DFT results

| compound | symmetry | case | functional | remark | result | measured |
|---|---|---|---|---|---|---|
| C22F14 | C2/m, no. 12 | - | optPBE-vdW | - | volume 12 Å³/atom | volume 12.50 Å³/atom (diffraction) |
| Au2LuSn | Fm-3m, no. 225 | - | MACE-MPA-0 (machine-learned potential) | - | volume 21 Å³/atom | - |
| SSe5Ti2V | P3m1, no. 156 | +3% shear strain between [11-20] and [1-100] | HSE06+D3(BJ) | - | largest spin moment on one atom 1.485 μB | - |
| Heusler AlCo2Nb | - | - | PBEsol+DMFT | - | largest lasting moment of a d shell in the paramagnet 0.546 μB; largest instantaneous moment of a d shell 1.706 μB; mass enhancement of the quasiparticles 2.011 | - |
| Cl2GeLa2 | R-3m, no. 166 | - | rev-vdW-DF2 | - | electron effective mass 0.35 m_e | - |
| CrTiF5 | Immm | - | DFT-PBEsol | - | lowest optical phonon at the zone centre (negative if imaginary) -208.4 cm⁻¹ | - |
| BrO6RhSr | P312, no. 149 | - | MS2 | doubtful | electron effective mass 1.75 m_e | - |
| BaMo2O4 | Imma | - | DFT-r2SCAN | - | magnetic moment 0.0 μB/atom | - |
| anatase O2Ti | I41/amd, no. 141 | - | DFT-PBEsol | - | onset of strong absorption (10 per μm) 3.065 eV; refractive index at 589 nm 2.779; extinction coefficient at 589 nm 0.000; refractive index at 193 nm 2.265 | refractive index 2.54 (anatase, at 550 nm) |
| Mg2SeS | P-4m2 | -3% uniaxial strain along [100] | SevenNet-l3i5 (machine-learned potential) | - | energy relative to the unstrained cell 3.618 meV/atom; uniaxial stress, positive in tension -1.559 GPa | - |
| TeZr | P-6m2, no. 187 | -1.2% uniaxial strain along [11-20] | DFT-r2SCAN | - | lattice constant a 3.805 Å; lattice constant c 3.881 Å; density 7.524 g/cm³; mean distance to the nearest neighbour 2.923 Å; shortest distance from Zr to its first shell of neighbours 2.923 Å; longest distance from Zr to its first shell of neighbours 2.930 Å | unstrained TeZr (P-6m2): a = 3.76, c = 3.86 Å (powder) |
| Ge3U | Pm-3m, no. 221 | - | DFT-HSE06 | - | density of states within about 0.2 eV of the Fermi level 0.603 states/eV per atom; mean Fermi velocity 4.454 10⁵ m/s; elastic constant C11 105.8 GPa; elastic constant C12 123.0 GPa; elastic constant C44 7.23 GPa | - |
| BiS6Sb3 | C2/c, no. 15 | - | DFT-r2SCAN | doubtful: it includes the strain energy of another functional's geometry | formation energy 0.0 eV/atom | - |
| Ir2BiAsS2 | P21 | - | DFT-r2SCAN | - | hole mass (harmonic mean over directions) 0.467 m_e | - |
| CaLaY2Te4 | P2/m | - | DFT-HSE06 | - | density of states within about 0.4 eV of the Fermi level 0.445 states/eV per atom | - |
| full-Heusler ZrCo2Ga | Fm-3m | - | DFT-r2SCAN | - | density of states within about 0.2 eV of the Fermi level 0.354 states/eV per atom; mean Fermi velocity 4.007 10⁵ m/s; spin polarisation near the Fermi level 77.59 %; shear modulus (Hill average) 80.47 GPa; Young's modulus (Hill average) 208.7 GPa; elastic constant C11 260.7 GPa | - |